RuZrN₂ (space group R3̄m, no. 166), +1.5% axial strain in the [112̄0] direction
functional: HSE06@PBE
theoretical energy band gap: 1.68 eV

B2 AuZn (space group Pm-3m)
functional: PBEsol+SOC
mean density of states in a window of roughly ±0.2 eV centred on EF: 0.238 states/eV per atom
mean Fermi speed: 14.86 10⁵ m/s

hexagonal SnPt, -1% axial strain in the [11̄00] direction
functional: MACE-MPA-0 (machine-learned potential)
volume per atom: 20.9 Å3/atom
measured: unstrained SnPt (P63/mmc): volume 19.81 Å³/atom (diffraction)

Ta3W4Ag (space group Pm), at 5 GPa
functional: GGA-PBE
cell parameter a: 2.743 Å
cell length b: 4.619 Å
length of lattice vector c: 10.56 Å
density: 17.27 g cm⁻³
nearest-neighbor distance averaged over all atoms: 2.731 Å
minimum first-shell distance around Ta: 2.743 Å

monoclinic zirconium oxide, (001) plane strained biaxially by +1%
functional: GGA-PBEsol
theoretical direct band gap: 3.617 eV
measured: unstrained ZrO2 (monoclinic, P21/c): smallest direct gap 5.3 eV (electron energy loss spectroscopy)

GaIn₂AsSb₂ (space group P3m1, no. 156)
functional: PET-OMat-S (machine-learned potential)
lowest optical phonon frequency at Γ (imaginary shown as negative): 32.62 cm⁻¹

ZrSi₅C₆ (space group P3m1, no. 156)
functional: GGA-PBE
average electron effective mass: 0.33 m_e

Mn₂OS (space group P2₁/m, no. 11), -2.4% biaxial strain in (100), no Poisson relaxation
functional: GGA-PBEsol
total magnetic moment per atom: 0.00 μB per atom

D022 vanadium trialuminide (space group I4/mmm, no. 139)
functional: PW91
mean Fermi speed: 2.111 10⁵ m/s

copper gallium disulfide (space group P6₃/mmc, no. 194)
functional: LDA
harmonic average of the effective mass of holes over crystal directions: 0.573 m_e
shear modulus (VRH average): 21.06 GPa
Hill-averaged Young's modulus: 58.23 GPa
elastic stiffness constant C11: 107.0 GPa
elastic stiffness constant C12: 43.78 GPa
measured: CuGaS2 (phase not stated): hole mass 0.69 m_e (average)

cubic aluminium antimonide, -0.5% axial strain in the [111] direction
functional: PBE+D3(BJ)
remark: doubtful: the k-points may have missed a band edge, or a crossing of bands
average electron effective mass: 0.34 m_e
measured: unstrained AlSb (zincblende, F-43m): electron mass 0.39 m_e (X minimum)

LaGa6 (space group P4/nbm)
functional: GGA-PBE
theoretical energy band gap: 0.00 eV

WGeSi₂O₈ (space group Pmmm, no. 47)
functional: GGA-PBE
remark: doubtful: it includes the strain energy of another functional's geometry
enthalpy of formation: -1.95 eV/atom

SnSi₄C₅ (space group P3m1, no. 156)
functional: r²SCAN
volume per atom: 11.4 Å3/atom

V₂NbHfO₈ (space group P2, no. 3), spin-unpolarized
functional: GGA-PBE
energy relative to the ferromagnetically initialized configuration: 369.8 meV per V atom

SnSrNa₂O₄ (space group P6̄m2, no. 187), +1.6% axial strain in the [0001] direction
functional: GLLB-SC
harmonic average of the effective mass of holes over crystal directions: 2.661 m_e